Calculated properties

PBE0@PBE predicts that SnSi5C6 [Pm] (+1.5% biaxial strain in the (001) plane) has a computed electronic band gap of 2.53 eV. PBEsol+D3(BJ) predicts that GaAl3As4 [Pm] (+2.25% shear strain between [001] and [100]) has a computed electronic band gap of 0.97 eV. Measurements on unstrained Ga0.25Al0.75As (alloy, F-43m) find a band gap of 2.0 eV (300 K, indirect, Schottky barrier photoresponse). GW (G0W0 from PBE) gives layered hexagonal AlN [P63/mmc] a computed electronic band gap of 4.75 eV. Measurements on AlN (wurtzite, P63mc) find a band gap of 6.02 eV (298 K). PBE+U predicts that Fe5Gd [P6/mmm] has a computed electronic band gap of 0.00 eV. TPSS predicts that AlGa2ScO6 [R3] has a computed electronic band gap of 3.93 eV. GFN1-xTB (tight binding) gives 3R-MoS2 [R3m] (+3.6% uniaxial strain along [11-20], other dimensions held) (remark: doubtful: it relaxed to a cell whose proportions differ from the given one's by over 8%) a computed electronic band gap of 0.82 eV. PBEsol predicts that rock-salt NaBr (+1.5% biaxial strain in the (111) plane) has a computed electronic band gap of 3.82 eV. As measured, unstrained NaBr (NaCl structure, Fm-3m) has a band gap of 7.5 eV. GFN1-xTB (tight binding) predicts that GaB5As6 [Pmm2] (-1% uniaxial strain along [001]) has a computed electronic band gap of 0.00 eV. PBE gives PbGe2SiO8 [C2] (+1% uniaxial strain along [100], other dimensions held) a computed electronic band gap of 1.71 eV. SCAN gives ordered Hf0.75Ti0.25N [Pm-3m] (+1.5% biaxial strain in the (001) plane) a computed electronic band gap of 0.00 eV. r2SCAN gives IrRuW2O8 [Cmm2] a computed electronic band gap of 0.00 eV. LDA gives zinc-blende GeC [F-43m] (+3.6% uniaxial strain along [111], other dimensions held) a computed electronic band gap of 1.49 eV. GLLB-SC predicts that SiO2 [C2] (+1.5% biaxial strain in the (001) plane) has a computed electronic band gap of 10.01 eV. Experiment gives unstrained SiO2 (amorphous) a band gap of 9.3 eV (photoconductivity). SCAN gives In3AlP2As2 [Cm] a computed electronic band gap of 0.99 eV. PBE0 predicts that berthierite (FeSb2S4) has a computed electronic band gap of 2.32 eV. PBE predicts that CaBrCl [P2/m] (-1.2% biaxial strain in the (001) plane) has a computed electronic band gap of 4.80 eV. PW91 gives InSbPAs [Pmm2] a computed electronic band gap of 0.00 eV. PBE0@PBE gives LiNbO3-type SnZnO3 [R3c] (+2% uniaxial strain along [11-20], other dimensions held) a computed electronic band gap of 3.59 eV. Experimentally, unstrained SnZnO3 (R3c) has a band gap of 3.4 eV. PBE predicts that NbVO4 [I-4m2] (+1% biaxial strain in the (001) plane) has a computed electronic band gap of 0.00 eV. PBE gives VAlY2O7 [Cm] a computed electronic band gap of 2.68 eV. LDA predicts that ordered Sc0.4In0.2Al0.4N [Immm] has a computed electronic band gap of 1.31 eV. HSE06@PBE predicts that 3C-SiC (+1% biaxial strain in the (111) plane) has a computed electronic band gap of 2.20 eV. When unstrained SiC (3C, F-43m) is measured, the band gap is 2.2 eV (298 K). mBJ predicts that BiLiO3 [R-3c] has a computed electronic band gap of 1.31 eV. As measured, BiLiO3 (Pccn) has an optical gap of 1.8 eV (diffuse reflectance). PBE gives MgHfTa2O8 [C2] a computed electronic band gap of 3.84 eV. HSE06 predicts that monoclinic Cu2GeS3 [Cc] has a computed electronic band gap of 0.91 eV. As measured, it has a band gap of 1.59 eV (exciton photoluminescence). HSE06 predicts that ZrPb2GeO6 [Amm2] (-3.6% biaxial strain in the (100) plane, other dimensions held) has a computed electronic band gap of 3.62 eV. PBEsol predicts that AlCuNiMo [Pmmm] (+1% biaxial strain in the (001) plane, other dimensions held) has a computed electronic band gap of 0.00 eV. r2SCAN gives cotunnite SrF2 a computed electronic band gap of 7.84 eV. GW (G0W0 from PBEsol) predicts that h-BN (+1.2% biaxial strain in the (0001) plane) has a computed electronic band gap of 4.96 eV. In the lab, unstrained BN (hexagonal, P63/mmc) shows a band gap of 6.0 eV (direct). B3LYP gives GaBi2ScO6 [R3] (-1.5% uniaxial strain along [0001], other dimensions held) a computed electronic band gap of 4.64 eV. GW (G0W0 from PBE) gives MgZnO2 [P3m1] (at 10 GPa) a computed electronic band gap of 3.35 eV. In experiments on MgZnO2 (alloy, P63mc), the band gap is 4.5 eV (film). PBEsol predicts that ordered Mg0.2Cd0.2Zn0.6Te [R3m] has a computed electronic band gap of 0.75 eV.